Computed values

* MgZnPI (11-20) surface (P3m1), 4.3 Å thick film: GGA-PBEsol CBM depth below vacuum 3.4 eV
* SrHf5 (P2/m): GGA-PBEsol E_f 0.4 eV/atom
* w-BN: HSE06@PBE theoretical widest gap in the density of states around E_F 6.640 eV, theoretical HOMO-LUMO gap 6.640 eV; vs lab value: BN (hexagonal, P63/mmc): band gap = 6.0 eV
* LiSbO2 (P4mm), free-standing 2D crystal, 4L: DFT-LDA cleaving energy 0.5 J/m2
* hexagonal Ni3N (11-20) surface, 9.2 Å thick film: GGA-PBEsol near-Fermi-level density of states (DOS, window half-width ≈ 0.2 eV) 0.804 states/eV per atom
* In6GaSb7 (R3m), neutral In-on-Sb antisite (site 5 of 7), 42-atom cell: GGA-PBE mean radial displacement of the defect's first coordination shell (positive outward) -0.025 angstrom, maximum atomic displacement in the host lattice 0.051 angstrom
* WMoSe4 (Pmmn), sheet, 1 layer: DFT-LDA theoretical minimum vertical band gap 1.510 eV; vs lab value: bulk WMoSe4 (alloy, P63/mmc): smallest direct gap = 1.56 eV (optical absorption at room temperature)
* Ni (111) surface, 17.8 Å thick film: DFT-LDA near-Fermi-level density of states (DOS, window half-width ≈ 0.2 eV) 1.731 states/eV per atom, spin polarization around the Fermi energy -78.14 %, maximum spin magnetic moment on a single atom 0.610 Bohr magnetons
* Cd2SSe (11-20) surface (P3m1), 6.4 Å thick film: GGA-PBE IP 5.9 eV
* ZrTiGe2 (Amm2), (010) surface, 5.8 Å film: GGA-PBE near-Fermi-level density of states (DOS, window half-width ≈ 0.2 eV) 0.880 states/eV per atom
* MgGeNSb (P3m1): GGA-PBEsol unit cell dimension a 3.789 angstrom, length of lattice vector c 6.586 angstrom
* HfZrMoN3 (P3m1), neutral Hf vacancy (site 1 of 2), 48-atom cell, from the pure elements: PET-OMAD-S (machine-learned potential) formation energy E_f 2.9 eV
* TaNb3N4 (P-6m2), (11-20) surface, 5.9 Å film: GGA-PBE (remark: doubtful: it includes the strain energy of another functional's geometry) surface energy 2.6 J/m2
* TaNbC2 (11-20) surface (R-3m), 4.7 Å thick film: r²SCAN+SOC (remark: doubtful: it includes the strain energy of another functional's geometry) surface energy 3.5 J/m2
* AlBN2 (P3m1), (11-20) surface, 4.3 Å film: DFT-LDA (remark: doubtful: it includes the strain energy of another functional's geometry) surface energy 1.8 J/m2
* NaBiAsBr (R3m), free-standing 2D crystal, 3L: SevenNet-0+D3(BJ) (machine-learned potential) cleaving energy 0.9 J/m2